Ba2SrCdTe4 in Imma, no. 74, ordered, space group Imma, 62% unlike pairs by DFT (PBEsol) → ΔHf -1.3 eV per atom
CaTiMnP2 in I-4m2, no. 119 by PET-OMat-S (machine-learned potential) (remark: doubtful: it relaxed to a cell whose proportions differ from the given one's by over 8%; without LO-TO splitting) → ω_max(Γ) 392 cm^-1
Sc4IrCoPt2 in R-3m, no. 166, constrained to the Sc4IrCoNi2 lattice by DFT (PBEsol) → average nearest-neighbor distance ⟨dNN⟩ 2.675 Å, mean Pt-site bond distance (CN = 8) 2.709 Å
Au2CdGeS3Se in Cm by HSE06 hybrid DFT (remark: doubtful: two programs disagree under PBEsol) → direction-averaged hole mass mh (harmonic mean) 0.484 m0
FeCo2PtN in P4/mmm, no. 123 by r2SCAN meta-GGA → total magnetic moment per atom 1.3 Bohr magnetons per atom
C5FeO5 in C2/c, no. 15 by PET-OMAD-S+D3(BJ) (machine-learned potential) (remark: without LO-TO splitting) → ω_max(Γ) 2095 cm^-1 [observed: highest zone-centre phonon = 2116 cm⁻¹ (120 K, Raman spectroscopy)]
GeSi8C in R3m, no. 160 by DFT (PBEsol) → average volume per atom 18 Å3/atom
Mg5FeS6 in C2/m, no. 12 by r2SCAN meta-GGA → largest local spin magnetic moment μ_spin 3.508 μB